Calculated properties

Bi2Si2O7 (C2/m), (110) surface, 16.7 Å film / DFT-PBEsol / E_vac − E_VBM 6.24 eV
(101)-oriented scheelite-type LiBiF4 surface, d_slab = 14.3 Å / PBEsol+D3(BJ) / E_vac − E_VBM 6.91 eV
(11-20)-oriented CuSiAsS surface (R3m), d_slab = 7.5 Å / hybrid DFT (HSE06) / E_vac − E_VBM 5.79 eV
Pb2CdSnSe4 (R3m), (11-20) surface, 10.5 Å film / DFT-PBEsol / E_vac − E_VBM 4.64 eV
(001)-oriented Ti2AlO5 surface (Cmcm), d_slab = 9.7 Å / hybrid DFT (HSE06) / E_vac − E_VBM 3.18 eV
(100)-oriented InGa2P3 surface (C2), d_slab = 5.9 Å / r2SCAN+D3(BJ)-ATM+SOC / E_vac − E_VBM 5.45 eV
CaSnO3, (110) film, about 12 Å thick (on the ordered crystal's own axes), with Pb for the outermost Ca / DFT-PBEsol / E_vac − E_VBM 5.89 eV
Sb2Se3 (P2_1/c), freestanding sheet, 1-layer / TM / E_vac − E_VBM 5.22 eV; vs expt.: Sb2Se3 (orthorhombic, Pbnm setting, Pnma): ionisation energy = 5.13 eV ((100) face, XPS valence band edge and secondary electron cut-off)